DFT results

Within r2SCAN meta-GGA, ordered Hf<sub>0.5</sub>Ti<sub>0.5</sub>Ru in #225 is found to have a magnetic moment of 0.00 μB/atom.

Within r2SCAN meta-GGA, GeSiS4 in P21/c is found to have a magnetic moment of 0.00 μB/atom.

Within r2SCAN+rVV10, Sc<sub>3</sub>SiS<sub>2</sub> in #71 is found to have a volume of 18.5 Å³/atom.

Within r2SCANh, K2CdO2 in Pbcn is found to have a calculated band gap of 2.57 eV.

Within r2SCAN meta-GGA, Cu<sub>4</sub>CdGe<sub>2</sub>S<sub>7</sub> in #9 is found to have a shear modulus of 33 GPa and a Young's modulus of 86 GPa.

Within r2SCAN meta-GGA, Hf<sub>15</sub>WO<sub>32</sub> in #1 is found to have a formation energy of -3.65 eV/atom.

Within RPBE, a (111) slab of Zr<sub>2</sub>H<sub>3</sub> in #132 is found to have an adsorption energy of H by RPBE of -1.37 eV, an adsorption energy of OH by RPBE of -2.266 eV and an adsorption energy of H less that of OH by RPBE of 0.90 eV.

Within r2SCAN meta-GGA, Mg<sub>2</sub>TaN<sub>3</sub> in #12 is found to have a density of 7.23 g/cm³, an energy above competing phases of -84 meV/atom and a cohesive energy of 5.61 eV/atom.

A (001) slab of KGe<sub>3</sub>As<sub>3</sub> in #62 was studied in r2SCAN+rVV10, where its ionization potential equals 3.19 eV.

Within r2SCAN meta-GGA, C40 TaSi2 in P6422 is found to have a bulk modulus of 196 GPa. Experiment gives it a bulk modulus of 192.5 GPa (295 K, resonant ultrasound spectroscopy).

AgMgGaTe<sub>3</sub> in #8 was studied in r2SCAN meta-GGA, where its volume equals 31.8 Å³/atom.

Within r2SCAN meta-GGA, rock-salt PaC is found to have a density of 12.27 g/cm³, an energy above competing phases of -52 meV/atom, a cohesive energy of 7.57 eV/atom and a states at Fermi level of 0.77 per eV per atom.